Simulation summary

rhombohedral Ag₂PdMg₄ in No. 166 / r²SCAN+SOC (remark: doubtful: it includes the strain energy of another functional's geometry) / formation enthalpy: -0.3 eV per atom
cubic LiNi₂Mn in No. 225 / r2SCAN / bulk modulus B: 115 GPa
orthorhombic TaLa₂N₃O in No. 71 / PBEsol / Debye characteristic temperature from elastic data: 459.2 K
rhombohedral AlInZn₃Se₆ in No. 146 / r2SCAN / calculated energy gap: 1.8 eV
B2 NiTi in No. 221 / r2SCAN / formation enthalpy: -0.3 eV per atom [expt.: formation enthalpy -67 kJ/mol (B2)]
orthorhombic Mg₂SnCdO₄ in No. 25 / r2SCAN / onset energy of strong light absorption (abs. coeff. 10/μm): 1.657 eV / optical reflectance for 589 nm light: 18.80 % / refractive index n (λ = 589 nm): 2.329 / k (589 nm): 0.624 / refractive index n (λ = 193 nm): 1.789 / k (193 nm): 0.993
monoclinic C₇H₁₀O₅ in No. 4 / rVV10 / atomic volume: 9 Å3/atom [expt.: volume 8.64 Å³/atom (293 K, diffraction)]
monoclinic Cu₄SrBa₃O₈ in No. 8 / r2SCAN / formation enthalpy: -1.9 eV per atom
rhombohedral La₂MgTe₄ in No. 166 / GW (G0W0@r²SCAN) / calculated energy gap: 2.1 eV
monoclinic Sn₆H₁₈F₂N₂Pd in No. 12, at p = 6 GPa / MN15 / calculated energy gap: 4.3 eV
orthorhombic Al₃Cu₂NiHfSc₂ in No. 38, (001) plane strained biaxially by +3.6%, remaining dimensions unchanged / PBEsol / electronic density of states near the Fermi level (within about 0.2 eV): 0.638 states/eV per atom / elastic strain energy: 30.97 meV atom⁻¹ / direction-averaged in-plane stress σip (positive for tension): 8.082 GPa
tetragonal Al₂Cu₂Co in No. 139 / PBEsol / atomic volume: 13 Å3/atom
chalcopyrite ZnSiP₂, (110) plane strained biaxially by -0.8% / GW (G0W0@r²SCAN) / calculated smallest valence-to-conduction band gap at the same k-point: 1.974 eV [expt.: unstrained ZnSiP2 (I-42d): smallest direct gap 2.96 eV (298 K)]
BaAu2SiS3Se in C2, C2 order with 50% unlike pairs / PBEsol / atomic volume: 24 Å3/atom
orthorhombic In₈Au₂CaSr in No. 25 / mTASK / electronic density of states near the Fermi level (within about 0.4 eV): 0.348 states/eV per atom
rhombohedral La₂MgSiO₆ in No. 148 / HSE06 / calculated energy gap: 5.6 eV
orthorhombic PtCo₂ in No. 63, 90° spin-spiral state / PBEsol / net magnetization: 0.0 Bohr magnetons per atom
Co3CuInBi in P3m1 / PBEsol / a-axis length: 4.281 Å / lattice parameter c: 5.283 Å / crystallographic density Dx: 11.17 g/cm^3 / average distance from each atom to its closest neighbor: 2.552 Å
Li2YbYF8 in I-4 / r2SCAN (remark: 4f levels left out) / calculated smallest valence-to-conduction band gap at the same k-point: 8.973 eV
tetragonal Ni₂RhNb in No. 123 / HSE06 / bulk modulus B: 247 GPa
monoclinic Bi₂Si₂O₇ in No. 12 / LDA / directionally averaged hole effective mass (harmonic mean): 0.866 m_0
rhombohedral FeRbF₆ in No. 148 / PET-OMat-S (machine-learned potential) / atomic volume: 17 Å3/atom
orthorhombic Zn₅Mg₂O₇ in No. 44, Imm2 ordered phase, 48% dissimilar pairs / MACE-MPA-0 (machine-learned potential) / E − E(Imm2 order, 29% unlike pairs): -2.960 meV atom⁻¹
tetragonal GeBr₄ in No. 121, at p = 6 GPa / PBEsol+D3 / calculated smallest valence-to-conduction band gap at the same k-point: 1.991 eV